* NiTi2 (Fm-3m): r²SCAN density of states within about 0.2 eV of the Fermi energy 1.550 states/eV per atom
* HfO2 (C2/m): vdW-DF2 CBM effective mass 2.11 m_e
* ReCu2Cl6 (R-3): rVV10 (remark: not the ground state) directional harmonic mean hole mass ⟨1/m_h*⟩⁻¹ 1.903 m_e, largest atomic spin magnetic moment 1.665 μB
* face-centered cubic Al: GGA-PBE second-order elastic constant C44 36.09 GPa [measured: C44 28.21 GPa (single crystal, 300 K)]
* HfNi5 (F-43m), +3% uniaxial strain along [110]: SCAN density of states within about 0.2 eV of the Fermi energy 0.675 states/eV per atom
* Sc2InN3 (C2/m), -1.5% uniaxial strain along [001]: GGA-PBEsol E_strain 2.807 meV/atom, σ (uniaxial, tension positive) -4.976 GPa
* ordered WHfS3.5Se0.5 (Pm): SevenNet-0 (machine-learned potential) (remark: doubtful: it includes the strain energy of another functional's geometry) formation enthalpy -1.04 eV per atom
* Pb7S4Se3 (R-3m): PET-OMat-S (machine-learned potential) B_0 48 GPa
* Fe4Co (Fmmm), +2% uniaxial strain along [010]: DFT-LDA density of states within about 0.2 eV of the Fermi energy 0.647 states/eV per atom, spin polarization near E_F -29.45 %, largest atomic spin magnetic moment 2.614 μB
* ordered Mg0.4Cd0.2Zn0.4S (R3m): GGA-PBEsol formation enthalpy -0.99 eV per atom
* ordered MgCl1.5Br0.5 (P3m1): DFT-LDA B_0 27 GPa
* ordered Sn0.3Si0.7 (R3m), +3% uniaxial strain along [11-20], other dimensions held: GGA-PBEsol mean NN distance 2.426 angstrom, minimum first-shell coordination distance d_min of Sn 2.553 angstrom, maximum first-shell Sn–neighbour separation r_max 2.829 angstrom
* wurtzite ZnO (P6_3mc), +2% uniaxial strain along [0001]: PBE0@PBE theoretical lowest direct bandgap 3.106 eV [measured: unstrained ZnO (P63mc): band gap 3.4 eV]
* Na2AgAl3O6 (C2/c): r²SCAN+D3(BJ) directional harmonic mean hole mass ⟨1/m_h*⟩⁻¹ 1.719 m_e, energy measured from that of the C2/m ordering with an unlike-pair fraction of 67% -8.062 meV/atom
* L12 Ni3Au: r²SCAN net magnetization 0.54 μ_B/atom [measured: Ni0.75Au0.25 (alloy, Fm-3m): saturation moment per atom 0.32 μB (quenched solid solution, from saturation magnetisation extrapolated to 0 K)]
* ordered FeSe0.5Te0.5 (P4mm), -3.6% biaxial strain in the (001) plane: rev-vdW-DF2 density of states within about 0.2 eV of the Fermi energy 0.686 states/eV per atom, Fermi velocity averaged over the Fermi surface 2.715 10⁵ m/s, spin polarization near E_F 2.08 %, largest atomic spin magnetic moment 1.826 μB, E_strain 27.94 meV/atom, mean in-plane stress σ_∥ (positive = tensile) -6.698 GPa